Calculated properties

DFT (PBE) run on ordered Cd0.5Zn0.5Te in P3m1, Al_Cd defect (site 3 of 3), 1 of 9 replaced finished: calculated widest gap near the Fermi level = 0.738 eV, calculated gap between filled and empty levels = 0.000 eV
HSE06@PBE run on caesium cadmium bromide in P6_3/mmc, In_Cd defect, 1 of 6 replaced finished: calculated widest gap near the Fermi level = 2.135 eV, calculated gap between filled and empty levels = 0.808 eV, net spin moment of the cell = 1 μB, largest spin moment on one atom = 0.232 μB; vs measured: undoped CsCdBr3 (P63/mmc): optical gap = 4.1 eV (experimental value quoted from earlier work)
PBE+D3(BJ) run on ordered In0.25Ga0.75Se0.75S0.25 in P3m1, v_Se^0 defect (site 1 of 3), 32-site supercell finished: calculated widest gap near the Fermi level = 0.482 eV, calculated gap between filled and empty levels = 0.482 eV
r2SCAN meta-GGA run on NaMgF3 in Pnma, neutral F vacancy (4-fold site), 40-atom cell finished: calculated widest gap near the Fermi level = 5.680 eV, calculated gap between filled and empty levels = 1.225 eV